{"compound": "Hg2 S1 Se1", "space_group": "P-4m2, no. 115", "system": "3 + 3 superlattice", "method": "CHGNet 0.3.0 (machine-learned potential)", "volume per atom [Å3/atom]": 29}
{"compound": "In1 Ni4 Sb1", "space_group": "F-43m, no. 216", "method": "MACE-MPA-0 (machine-learned potential)", "B0 [GPa]": 127}
{"compound": "HfTiPd2Ni2Al2", "space_group": "Pmn21", "system": "2 + 2 superlattice", "method": "TM", "remark": "doubtful: it includes the strain energy of another functional's geometry", "enthalpy of formation [eV atom⁻¹]": -0.6}
{"compound": "zinc cyanamide", "space_group": "R-3m, no. 166", "method": "SCAN", "theoretical E_gap [eV]": 2.6, "observed": "ZnCN2 (I-42d): band gap = 4.32 eV (indirect gap)"}
{"compound": "Co4 Hf1 Zn1", "space_group": "F-43m, no. 216", "method": "DFT (LDA)", "remark": "doubtful: it includes the strain energy of another functional's geometry", "enthalpy of formation [eV atom⁻¹]": -0.3}
{"compound": "As1 Sb1 Si1 Zn1", "space_group": "I2_12_12_1, no. 24", "system": "1 + 1 superlattice", "method": "DFT-r2SCAN", "electron effective mass m* [m_0]": 0.09}
{"compound": "Lu1 Nb2 O8 Y1", "space_group": "C2, no. 5", "system": "1 + 1 superlattice", "method": "DFT-HSE06", "mean interatomic distance between yttrium and its 8 nearest neighbouring atoms [Å]": 2.351, "mean interatomic distance between lutetium and its 8 nearest neighbouring atoms [Å]": 2.336}
{"compound": "Cu2 Ga1 Ru1 Sc4", "space_group": "R-3m, no. 166", "method": "SevenNet-0 (machine-learned potential)", "B0 [GPa]": 101}
{"compound": "Al1 Ga1 Hf2 In2 Ti2", "space_group": "Pmm2, no. 25", "system": "1 + 1 superlattice", "method": "PET-OMat-S (machine-learned potential)", "modulus of rigidity (Hill average) [GPa]": 51.88, "isotropic Young's modulus in the Voigt–Reuss–Hill (VRH) scheme [GPa]": 132.7, "ν_VRH": 0.279, "aggregate compressional wave velocity VP [km/s]": 4.448, "transverse elastic wave velocity in the polycrystal [km/s]": 2.464, "Debye temperature derived from elastic moduli [K]": 306.7}
{"compound": "Pt1 Zn3", "space_group": "I4/mmm, no. 139", "method": "DFT-PBEsol", "theoretical E_gap [eV]": 0.0}
{"compound": "Cr1 Mg2 Mo1 N4", "space_group": "P-6m2, no. 187", "system": "1 + 1 superlattice", "method": "DFT (LDA)", "D(E) averaged from about 0.4 eV below to about 0.4 eV above EF [states/eV per atom]": 0.095}
{"compound": "TaW", "space_group": "Pm-3m", "method": "EAM (force field)", "volume per atom [Å3/atom]": 17}
{"compound": "Au4 Ba3 Pd4 Pt1", "space_group": "C2/m, no. 12", "system": "1 + 1 superlattice", "method": "DFT-r2SCAN", "enthalpy of formation [eV atom⁻¹]": -0.7}
{"compound": "Al1 Ga1 V1 Zn1", "space_group": "Pmm2, no. 25", "system": "2 + 2 superlattice", "method": "vdW-DF", "remark": "doubtful: it includes the strain energy of another functional's geometry", "enthalpy of formation [eV atom⁻¹]": -0.1}
{"compound": "Bi1 Hf1 Sb1", "space_group": "Pma2, no. 28", "system": "2 + 2 superlattice", "method": "DFT-r2SCAN", "mean interatomic distance between bismuth and its 5 nearest neighbouring atoms [Å]": 3.075}
{"compound": "Cu3 Mn1 Pd4", "space_group": "P4/mmm, no. 123", "method": "DFT (LDA)", "enthalpy of formation [eV atom⁻¹]": -0.1}
{"compound": "zinc selenide", "space_group": "Fm-3m, no. 225", "method": "DFT-r2SCAN", "unit-cell edge length a [Å]": 5.317, "density [g/cm³]": 6.380, "mean nearest-neighbor separation [Å]": 2.658, "mean interatomic distance between selenium and its 6 nearest neighbouring atoms [Å]": 2.658, "observed": "ZnSe (phase not stated): density = 5.28 g/cm³ (4 K)"}
{"compound": "C2 V1 W1", "space_group": "Imm2, no. 44", "method": "SCAN", "D(E) averaged from about 0.4 eV below to about 0.4 eV above EF [states/eV per atom]": 0.642}
{"compound": "Cs1 Ga2 K1 Pb2", "space_group": "P4mm, no. 99", "method": "DFT-r2SCAN", "unit-cell edge length a [Å]": 4.772, "unit-cell parameter c [Å]": 9.314, "density [g/cm³]": 5.683, "mean nearest-neighbor separation [Å]": 3.165, "mean interatomic distance between gallium and its 4 nearest neighbouring atoms [Å]": 2.942}
{"compound": "Zr2SnPt", "space_group": "Amm2", "system": "1 + 1 superlattice", "method": "DFT-PBEsol", "density [g/cm³]": 10.02, "mean nearest-neighbor separation [Å]": 2.766, "unit-cell edge length a [Å]": 4.159, "b [Å]": 3.714, "unit-cell parameter c [Å]": 10.65, "mean interatomic distance between tin and its 9 nearest neighbouring atoms [Å]": 2.900}
{"compound": "Ag2 In2 S1 Se1 Te2", "space_group": "R3m, no. 160", "system": "2 + 2 superlattice", "method": "DFT-PBEsol", "D(E) averaged from about 0.4 eV below to about 0.4 eV above EF [states/eV per atom]": 0.308}
{"compound": "Mo2 Nb1", "space_group": "P-3m1, no. 164", "method": "HISS+SOC", "D(E) averaged from about 0.4 eV below to about 0.4 eV above EF [states/eV per atom]": 0.426}
{"compound": "Pd4 S1 Te1", "space_group": "P-3m1, no. 164", "system": "2 + 2 superlattice", "method": "DFT-PBEsol", "B0 [GPa]": 140}
{"compound": "Al1 Hf1 Zr1", "space_group": "Amm2, no. 38", "system": "1 + 1 superlattice", "method": "DFT-PBEsol", "enthalpy of formation [eV atom⁻¹]": -0.3}